First-principles data

| crystal | symmetry | measured | method | remark | E<sub>f</sub> [eV atom⁻¹] |
|---|---|---|---|---|---|
| rhombohedral ordered In<sub>0.4</sub>Al<sub>0.6</sub>As<sub>0.2</sub>Sb<sub>0.8</sub> | R3m | - | PET-OMat-S (machine-learned potential) | - | -0.16 |
| orthorhombic Cu<sub>2</sub>BiSbS<sub>2</sub>Cl<sub>4</sub> | Amm2 | - | vdW-DF3-opt1 | doubtful: it includes the strain energy of another functional's geometry | -0.71 |
| orthorhombic BaLi<sub>2</sub>Pd | Cmcm | - | LDA | doubtful: it includes the strain energy of another functional's geometry | -0.29 |
| Ba2Cu2PBiO | Cm | - | r²SCAN | - | -1.06 |
| monoclinic Y<sub>6</sub>O<sub>3</sub>N<sub>2</sub> | C2/m | - | SevenNet-l3i5 (machine-learned potential) | - | -2.19 |
| tetragonal Ti<sub>4</sub>CoPt | P4/mmm | - | r²SCAN | - | -0.52 |
| cubic TiF<sub>3</sub>Cl | Pm-3m | - | GGA-PBEsol | - | -2.39 |
| monoclinic Au<sub>2</sub>GaS<sub>3</sub> | Cc | - | GGA-PBEsol | - | -0.19 |
| tetragonal SnMoO<sub>4</sub> | I4<sub>1</sub>md | - | HSE | doubtful: it includes the strain energy of another functional's geometry | -1.80 |
| 1T-TaS<sub>2</sub> | - | TaS2 (P63/mmc): formation enthalpy = -354 kJ/mol, or -1.223 eV/atom (powder, Kubaschewski's thermochemical tables) | SCAN+rVV10 | - | -1.17 |
| tetragonal In<sub>4</sub>NAs<sub>2</sub>Sb | P-4m2 | - | r²SCAN | - | -0.11 |
| KRhCl6 | R-3 | - | BEEF-vdW | - | -0.86 |
| tetragonal ordered Cs<sub>0.6</sub>Na<sub>0.4</sub>Cl<sub>0.6</sub>I<sub>0.2</sub>Br<sub>0.2</sub> | I-4m2 | - | GGA-PBEsol | - | -1.75 |
| rhombohedral ordered Hg<sub>0.4</sub>Zn<sub>0.6</sub>S<sub>0.4</sub>Te<sub>0.6</sub> | R3m | - | N12 | - | -0.29 |
| orthorhombic InRuGa | Cmcm | - | PET-OMat-S (machine-learned potential) | - | -0.04 |
| Hg2CdSn2S5 | R3m | - | WC | doubtful: it includes the strain energy of another functional's geometry | -0.56 |